Task: estimate the r2SCAN+rVV10 result for the (110) face of CsRb$_{2}$AuPb$_{2}$Sn$_{2}$ [Pmmn].
Answer: specific surface energy 0.28 J m-2

Task: estimate the r2SCAN result for Li$_{4}$Ca$_{7}$LaNi$_{4}$N$_{8}$ [P$\bar{4}$].
Answer: V/N 15.3 Å^3/atom

Task: estimate the r2SCAN+rVV10 result for MgMn$_{2}$Rh$_{2}$P$_{4}$ [P2$_{1}$/m].
Answer: maximum local moment m$_{max}$ 3.22 μ_B, μ$_{0M}$ 0.00 T, abs((N_↑ − N_↓)/(N_↑ + N_↓)) at E$_{F}$ 0.00 % and energy gain of the FM state over the most stable alternative spin configuration -47 meV per magnetic atom

Task: estimate the derived from the RPA on a second structure type (on r2SCAN's orbitals) result for NaCdAs [Pnma].
Answer: magnitude of the RPA total-energy difference relative to the half-Heusler phase 45 meV/atom

Task: estimate the r2SCAN result for CuCr$_{4}$VS$_{8}$ [R3m].
Answer: maximum local moment m$_{max}$ 3.04 μ_B, μ$_{0M}$ 0.66 T, abs((N_↑ − N_↓)/(N_↑ + N_↓)) at E$_{F}$ 100 % and energy gain of the FM state over the most stable alternative spin configuration 29.6 meV per magnetic atom

Q: What does r2SCAN+rVV10 give for SbAs [R-3m]?
A: The K$_{0}$ is 44 GPa.

Q: What does HSE06 with spin-orbit coupling give for PbSnSe$_{3}$ [Pnma]?
A: The difference between the direct and fundamental band gaps (HSE06+SOC) is 0.03 eV and the spin–orbit lowering of the HSE06 gap E$_{g}$ is 0.05 eV.

Task: estimate the r2SCAN result for Mn$_{6}$Sn [C2/m].
Answer: formation energy per atom -0.01 eV atom⁻¹

Q: What does r2SCAN give for Ca2SnO4 [Cmmm] (no spin)?
A: The V/N is 15.0 Å^3/atom.
In experiments on Ca2SnO4 (Pbam), the volume is 13.02 Å³/atom (diffraction).

Q: What does r2SCAN+rVV10 give for PtSnS2 [Cmcm]?
A: The ρ is 7.34 g/cm^3, the decomposition energy (negative if stable) is 216 meV/atom, the cohesive energy is 4.31 eV atom⁻¹ and the density of states at the Fermi level is 0.25 per eV per atom.

Q: What does r2SCAN+DMFT at 600 K with a fixed double counting give for NaCaNi2N2 [P42/nnm] (double counting: fixed, bands: r2scan, kelvin: 600)?
A: The magnetic-ion share of the DMFT DOS at the gap edge where that share is smaller (0 if gapless or if a wide band sets the gap) is 0.00 %.

Task: estimate the r2SCAN result for BaSrZrO4 [P-1].
Answer: net magnetization 0.00 μ_B/atom